HSE06@PBE gives the (11-20) surface of MgCdS2 (R-3m) (3.8 Å film) a computed smallest valence-to-conduction band gap at the same k-point of 2.494 eV.

As measured, GeSe2 (amorphous) has an optical gap of 2.25 eV. HSE06@PBE gives cristobalite-like GeSe2 (I-42d) a computed VBM–CBM gap of 2.15 eV.

SevenNet-0 (machine-learned potential) gives neutral V_{O} (site 4 of 4) in HfO8Sn3 (Pmmm) (24-atom cell, from the pure elements) a formation energy E_f of 4.55 eV.

HSE gives neutral V_{Sc} (site 1 of 3) in N6Sc5Y (P2/m) (24-atom cell) (remark: doubtful: the moment doesn't fit the electron count, so bands are partly filled on this k-mesh) a computed largest gap near EF of 0.984 eV, a computed electronic gap between occupied and empty levels of 0.000 eV, a net spin magnetization integrated over the cell of 2.249 μ_B and a largest on-site spin moment of 0.279 μ_B.

Measurements on BBe2F2KO3 (R32) find a = 4.429 Å (R32 layered structure, 300 K, synchrotron powder XRD). GGA-PBEsol gives BBe2F2KO3 (R32) an a-axis length of 4.432 Å and a c of 18.80 Å.

PBE+D3(BJ) predicts that S2Se4Sn3 (P3m1) has an elastic stiffness constant C13 of 16.55 GPa, an elastic stiffness constant C33 of 31.63 GPa and an elastic stiffness constant C44 of 11.21 GPa.

r²SCAN predicts that the (10-11) surface of PtCu4 (R-3m) (9.1 Å film) (remark: doubtful: it includes the strain energy of another functional's geometry) has a specific surface energy of 1.75 J/m^2.

GGA-PBEsol gives PtPd2Ni3Si3 (Amm2) an electronic DOS in a window of about ±0.2 eV centered on the Fermi energy of 0.250 states/eV per atom.

r²SCAN gives neutral V_{Al} in AlH4Li (Cmm2) (under +0.75% of biaxial strain in the (110) plane, 48-atom cell) a net spin magnetization integrated over the cell of 3 μ_B and a largest on-site spin moment of 0.255 μ_B.

PBE+D3(BJ) predicts that the GeN2OSi (010) surface (Cm) (6.0 Å film) (remark: doubtful: it includes the strain energy of another functional's geometry) has a specific surface energy of 2.03 J/m^2.

HSE predicts that a film, in (001) orientation, of HfO4Ti (about 7 Å thick (on the ordered crystal's own axes)) has an electron affinity χ of 3.53 eV.

PBE+D3(BJ) gives a freestanding sheet of 2H-SSeW (1 layer) (remark: doubtful) an electron affinity χ of 3.94 eV.

HSE06+D3(BJ) predicts that IPZn2 (R3m) has a computed VBM–CBM gap of 1.72 eV.

PBE+D3(BJ) predicts that a freestanding sheet of S4Se2W3 (Cm) (1 layer) (remark: doubtful) has an ionisation energy of 5.21 eV.

GGA-PBEsol predicts that Zn substituting for Co in Heusler TiCo2Sn (Fm-3m) (1 in 16) has a substitutional energy of 1.13 eV.

Experiment gives BeAlB (F-43m) a = 4.93 Å (MgAgAs type). GGA-PBEsol gives BeAlB (F-43m) an a-axis length of 4.942 Å, a mass density of 2.576 g/cm^3, a mean nearest-neighbor separation of 2.140 Å and a minimum distance between any two atoms of 2.140 Å.